## Cu5MgS6 in Cm, #8, Al-on-Cu substitution (AlCu) (site 1 of 5), doped with 20% aluminum
PBE results
N(E) within ~0.4 eV of E_F: 0.623 states/eV per atom

## WTaN2(11-20) slab in P3m1, #156, 6.1 Å slab
PBE results
WF: 3.86 eV

## arsenopyrite FeAsS(010) slab, 5.6 Å slab
HSE06 results
remark: doubtful
calculated minimum direct band gap: 1.260 eV
measured: bulk FeAsS (P21/c): band gap 0.78 eV

## AlInO3(11-20) slab in R3m, #160, 9.8 Å slab
HSEsol results
E_vac − E_VBM: 6.73 eV

## NiClI in R3m, #160, nanosheet, 1L
LDA (VWN)+U results
largest on-site spin moment: 1.609 μB

## Mg6SbAs3 in R-3m
PET-OMat-S (machine-learned potential) results
isotropic shear modulus μ (Hill approximation): 27.04 GPa
VRH-averaged elastic modulus E: 67.56 GPa
maximum zone-centre vibrational frequency of the computational cell: 326.8 1/cm
ν_VRH: 0.249
longitudinal wave velocity of the polycrystalline aggregate: 5.000 km s⁻¹
isotropic aggregate V_S: 2.890 km s⁻¹

## corundum-type In2O3(0001) slab in R-3c, #167, 7.3 Å slab
revPBE+D3(BJ) results
remark: doubtful: it includes the strain energy of another functional's geometry
specific surface energy: 1.47 J/m2

## Na2WO4 in Fd-3m, Nb substituting for W, 1 in 4
r2SCAN results
calculated width of the largest electronic gap close to E_F: 4.962 eV
calculated energy of the lowest unoccupied state relative to the highest occupied state: 0.000 eV

## B1 ScN
PBE results
a-axis length: 4.510 angstrom
crystallographic density D_x: 4.269 g cm⁻³
mean NN distance: 2.255 angstrom
mean interatomic distance between scandium and its 6 nearest neighbouring atoms: 2.255 angstrom
measured: a = 4.5 Å (rock salt), density 4.21 g/cm³ (cubic, theoretical density)

## Cd4SSe3(010) slab in Cm, #8, 8.7 Å slab
PBE results
E_vac − E_VBM: 5.88 eV

## NiRuHf2(110) slab in P4/mmm, #123, 9.1 Å slab
PBE results
mean NN distance: 2.635 angstrom
distance between the top and bottom atomic planes of the slab: 6.942 angstrom
minimum distance between any two atoms: 2.584 angstrom

## zinc-blende SiGe in F-43m
WC results
formation energy per atom: 0.03 eV per atom

## MnP-type PtSi(100) slab, 5.6 Å slab
PBEsol results
specific surface energy: 1.74 J/m2

## calcite-type InBO3 in R-3c, #167, neutral O-site vacancy (VO), supercell size: 40 atoms, reference: pure elements
PBEsol results
remark: doubtful: it includes the strain energy of another functional's geometry
defect formation enthalpy ΔH_f: 5.61 eV

## Al4GaPSb4 in R3m, #160, Pb-on-Al substitution (PbAl) (site 2 of 4), 1 out of 16
PBEsol results
remark: doubtful: the moment doesn't fit the electron count, so bands are partly filled on this k-mesh
total magnetic moment per cell: 0.556 μB
largest on-site spin moment: 0.065 μB

## CdBaAsF(100) slab in P4/nmm, #129, 8.8 Å slab
r2SCAN results
specific surface energy: 0.68 J/m2

## ZnCd2Mg3O6 in C2/m, #12
revPBE results
formation energy per atom: -1.78 eV per atom

## Sr2Fe4P3Br3 in Amm2
PBEsol results
N(E) within ~0.4 eV of E_F: 0.651 states/eV per atom
spin polarization ratio near the Fermi energy: -24.31 %
largest on-site spin moment: 2.289 μB

## Co2AsI(11-20) slab in P-6m2, #187, 7.2 Å slab
BLYP results
calculated electronic band gap: 0.00 eV

## MgGeO3 in P1, #1, neutral O-site vacancy (VO) (site 3 of 6), cell size N_atoms = 30
revPBE+D3(BJ) results
calculated width of the largest electronic gap close to E_F: 0.862 eV
calculated energy of the lowest unoccupied state relative to the highest occupied state: 0.862 eV
measured: undoped MgGeO3 (Pbca): optical gap 5.68 eV (polycrystal, 295 K, diffuse reflectance)

## ZnGeBr6 in R3, #146
HSE06@PBE results
calculated minimum direct band gap: 2.432 eV

## hexagonal ZnS(11-20) slab, 5.8 Å slab
PBE results
specific surface energy: 0.40 J/m2

## Ga3In3Se5Te in Cm, #8
MACE-MPA-0+D3(BJ) (machine-learned potential) results
bulk modulus: 30 GPa

## rutile GeO2 in P42/mnm, (100) surface, 6.6 Å film
PBEsol+D3(BJ) results
E_vac − E_VBM: 8.31 eV

## TaAlO4(001) slab in P2/c, #13, 9.8 Å slab
HSE06@PBE results
electron affinity: 3.11 eV

## Zr2Hf3N5 in C2/m, #12
r2SCAN results
a-axis length: 5.551 angstrom
b: 3.205 angstrom
cell parameter along the c axis: 13.32 angstrom

## Sc2LuN3(10-10) slab in P-3m1, #164, 8.4 Å slab
PBEsol results
WF: 3.67 eV

## ScSi2NbO8 in I-4m2, neutral Si vacancy (site 2 of 2), 36-atom cell, from the pure elements
PET-OMat-S (machine-learned potential) results
defect formation enthalpy ΔH_f: 11.35 eV

## Sb2Te3 in R-3m, #166, nanosheet, 3 layers thick
LDA results
electron affinity: 4.56 eV

## Pt2SnS2Te2Se2, nanosheet
LDA results
formation energy per atom: -0.35 eV per atom

## Sc4Se3Te3 in P1, neutral Se vacancy (site 1 of 2), 30-atom cell
HSE06 results
total magnetic moment per cell: 0.000 μB
largest on-site spin moment: 0.286 μB

## Sc3AlN4 in C2/m, (010) surface, 6.2 Å film
r2SCAN+D3(BJ) results
E_vac − E_VBM: 3.59 eV